Calculated properties

Crystal	Space group	System	Method	Remark	Result	measured
InAlN2	P3m1	neutral Al vacancy, 36-atom cell, from the pure elements	PET-OMat-S+D3(BJ) (machine-learned potential)	-	formation energy E_f 8.7 eV	-
LuTaO4	Cmmm	-	PBE	-	calculated bandgap 2.7 eV	-
Sc3InN4	R-3m	-	optB88-vdW	-	calculated bandgap 0.7 eV	-
2H-WSSe	P63mc	sheet, 1 layer	r2SCAN+rVV10	doubtful	E_vac − E_VBM 5.3 eV	-
Mg4SSeTe2	Pmm2	-	PET-MAD-S 1.6+D3(BJ) (machine-learned potential)	-	modulus of rigidity (Hill average) 16.42 GPa; modulus of elasticity (Hill average) 43.87 GPa; max. Γ phonon freq. (computed cell) 336.1 cm-1	-
TiNb2N3	Cmcm	(010) surface plane, 7.6 Å film	r2SCAN	-	surface energy γ 2.2 J/m2	-
InGaAsSb	P3m1	(11-20) surface, 4.4 Å film	PBE	-	conduction band minimum below the vacuum level 3.7 eV	-
GeSSe	P3m1	sheet, 3 layers	HSE06	doubtful: the step to a band edge, which was taken from another method's bands, may not hold here	calculated Eg (direct) 1.070 eV	-
CoAuTl2Al2	R-3m	(11-20) surface plane, 4.2 Å film	PBE	doubtful	electronic DOS in a window of about ±0.2 eV centered on the Fermi energy 0.759 states/eV per atom	-
Pt3SSe5	Cm	freestanding sheet, 1 layer	LDA	-	cleavage energy Ecl 0.5 J/m2	-
Sn4S5Se3	Pm	neutral Se vacancy (site 2 of 3), 24-atom cell	PBE+D3(BJ)	-	average displacement of first-nearest-neighbor atoms away from the defect site -0.002 Å; largest displacement of a host atom 0.641 Å	-
SnPtS4	C2/m	-	LDA (VWN)	-	effective mass of electrons 0.42 m_e	-
FeAl	Pm-3m	-	MACE-MPA-0 (machine-learned potential)	-	formation energy -0.3 eV per atom	formation enthalpy = -50 kJ/mol (thermochemical measurement)
In3NP2	P3m1	(11-20) surface, 5.9 Å film	LDA	doubtful: it includes the strain energy of another functional's geometry	surface energy γ 0.8 J/m2	-
Td-WTe2	-	freestanding sheet, 2 layers	LDA	-	work function Φ 4.6 eV	WTe2 (Pmn21): work function = 4.9 eV ((001) face, laser ARPES)
SrS	-	(110) film, about 8 Å thick, with Sn for the outermost Sr	HSE06@PBE	-	calculated Eg (direct) 1.799 eV	-
Mg2AlIn	P2/m	neutral native Al interstitial (Al(i)), 32-atom cell	LDA	-	electronic DOS in a window of about ±0.4 eV centered on the Fermi energy 0.390 states/eV per atom	-
K2SbNbO6	Amm2	N incorporated on the O sublattice (NO) (next to 2 Nb), 16.7% N	r2SCAN	-	total magnetization of the cell 1 μ_B; largest local magnetic moment (spin contribution) 0.606 μ_B	-
PdNiSi2	Pmn21	-	PBEsol	-	bulk modulus B 176 GPa	-
Li2AuGa	F-43m	(110) surface plane, 6.5 Å film	r2SCAN	-	work function Φ 3.7 eV	-
Li2TaNbO6	R3	neutral O vacancy (site 2 of 2), 40-atom cell	HSE06@PBE	-	calculated max. energy gap near EF 4.115 eV; calculated HOMO-LUMO gap 1.072 eV	-
HfPtSe3Te	Pm	sheet, 1 layer	PBEsol	-	calculated bandgap 0.0 eV	-
Eu2HgCd	I4/mmm	-	PBE	-	magnetization M 3.5 Bohr magnetons per atom	-
AgInCr4Se8	F-43m	-	LDA	-	largest local magnetic moment (spin contribution) 3.273 μ_B	-
InGa2AlSbAs3	Cm	-	PBE+D3	doubtful: it includes the strain energy of another functional's geometry	formation energy -0.3 eV per atom	-
GeSi2	P-3m1	As incorporated on the Ge sublattice (AsGe), 1 in 8	PBE+rVV10L	-	calculated max. energy gap near EF 0.337 eV; calculated HOMO-LUMO gap 0.000 eV	-
NbW3Se8	P-6m2	neutral W vacancy (site 2 of 2), 36-atom cell	optB88-vdW	-	electronic DOS in a window of about ±0.4 eV centered on the Fermi energy 0.473 states/eV per atom	-
1T-NbS2	-	freestanding sheet, 2 layers	optB88-vdW	-	electronic DOS in a window of about ±0.2 eV centered on the Fermi energy 0.593 states/eV per atom	-
Nb2CAs MAX phase	P63/mmc	-	SCAN	-	electronic DOS in a window of about ±0.4 eV centered on the Fermi energy 0.334 states/eV per atom	-
SnSi3O8	Immm	Ag substituting for Si (6-fold site), 1 in 12	PBE	-	unit cell dimension a 5.730 Å; unit cell dimension b 6.215 Å; unit-cell edge length c 6.370 Å; doped-site bond distance d_avg, averaged over the 6 nearest neighbours 2.050 Å; volume change per atom 3.122 %	-
ScAlN2	C2/m	-	LDA	-	calculated bandgap 0.6 eV	-
GeSiO4	Pmmm	Fe incorporated on the Ge sublattice (FeGe) (site 1 of 2), 16.7% Fe	PBEsol	-	total magnetization of the cell 1.999 μ_B; largest local magnetic moment (spin contribution) 1.564 μ_B	-